Computed values

According to PBEsol0, Ga2InO6Sc [#146] has a calculated Eg^dir of 5.332 eV.
Experimentally, LaAlO3 (perovskite, R-3c) has a band gap of 5.6 eV. According to PBEsol, LaAlO3 [P3m1] has a calculated Eg^dir of 2.351 eV.
At the r2SCAN level, Hf3O8Sn [#115] shows a calculated Eg^dir of 3.302 eV.
According to HSE06, BiO3Ti [#148] has a calculated Eg^dir of 1.682 eV.
Measurements on unstrained AlN (adamantine, P63mc) find a band gap of 6.2 eV (300 K). At the HSE06@PBE level, wurtzite AlN [P63mc] (+1.5% biaxial strain in the (0001) plane, other dimensions held) shows a calculated Eg^dir of 5.033 eV.
At the HSE06@PBE level, Li6O2ClBr [P4/mmm] (+2% biaxial strain in the (001) plane) shows a calculated Eg^dir of 6.120 eV.
At the HSE06@PBE level, Al2Ga3InN6 [#156] (-2.25% equibiaxial strain in (0001)) shows a calculated Eg^dir of 2.088 eV.
At the PBE level, CdZnGeO4 [Imma] shows a calculated Eg^dir of 0.998 eV.
In experiments on MoO3 (orthorhombic alpha-MoO3, Pnma), the smallest direct gap is 3.2 eV (nanostructure, diffuse reflectance spectroscopy). At the GW (G0W0@PBE) level, MoO3-II [#11] shows a calculated Eg^dir of 4.026 eV.
According to PBE, LuO3Y [#156] ([11-20] axis strained by +1%, remaining dimensions unchanged) has a calculated Eg^dir of 4.303 eV.
When GeP2Zn (I-42d) is measured, the smallest direct gap is 2.37 eV (chalcopyrite, 298 K). At the optB88-vdW level, chalcopyrite-type GeP2Zn shows a calculated Eg^dir of 1.006 eV.
At the WC level, ordered YSc0.5In0.5N2 [#160] shows a calculated Eg^dir of 1.428 eV.
According to LDA, CsBaI3 [Pm-3m] (on the lattice of CsPbI3) has a calculated Eg^dir of 3.399 eV.
According to GFN1-xTB (tight binding), N4Si2Zr [#6] (+2% strain applied along the [100] axis) (remark: doubtful: it relaxed to a cell whose proportions differ from the given one's by over 8%) has a calculated Eg^dir of 1.193 eV.
Measurements on unstrained BaZrS3 (distorted perovskite, Pnma) find a band gap of 1.83 eV (powder, diffuse reflectance and transmittance). At the HSE06@PBE level, perovskite BaZrS3 [Pnma] (+2% biaxial strain in the (100) plane) shows a calculated Eg^dir of 1.704 eV.
According to PBE, Al2InN4Y [#25] has a calculated Eg^dir of 1.075 eV.